Computed values

Si7C (space group R3, rhombohedral) by DFT (r2SCAN) -> E_f 0.31 eV per atom
Ga2NAs (space group Pmn21, orthorhombic) by DFT (PBE) -> E_f -0.12 eV per atom
wurtzite GaN by revPBE (remark: doubtful: it includes the strain energy of another functional's geometry) -> E_f -0.47 eV per atom; vs lab value: formation enthalpy -160 kJ/mol (298 K, thermochemical tables)
NiCuIn (space group P3m1) by PET-OMat-S (machine-learned potential) -> E_f -0.02 eV per atom
Al3BN4, atomically thin sheet by r2SCAN+D4 (remark: doubtful: it includes the strain energy of another functional's geometry) -> E_f -0.94 eV per atom
SnZnCu2STeSe2 (space group P1, triclinic) by DFT-LDA (remark: doubtful: it includes the strain energy of another functional's geometry) -> E_f -0.35 eV per atom
rocksalt InN by DFT-LDA (remark: doubtful: it includes the strain energy of another functional's geometry) -> E_f -0.03 eV per atom; vs lab value: InN (wurtzite, P63mc): formation enthalpy -4.6 kcal/mol (298 K)
Ga2Al2N3P (space group P3m1) by MACE-MPA-0 (machine-learned potential) -> E_f -0.75 eV per atom
SnTiSrBaO6 (space group I-4, tetragonal) by DFT (PBE) (remark: doubtful: it includes the strain energy of another functional's geometry) -> E_f -2.62 eV per atom
Nb2S3Te (space group Pmn21, orthorhombic) by PBE+D3(BJ) -> E_f -0.99 eV per atom
LaCsSi4 (space group C2221, orthorhombic) by PET-MAD-S 1.6 (machine-learned potential) -> E_f -0.16 eV per atom
Bi2AlIn (space group R-3m, rhombohedral) by DFT (PBE) -> E_f 0.12 eV per atom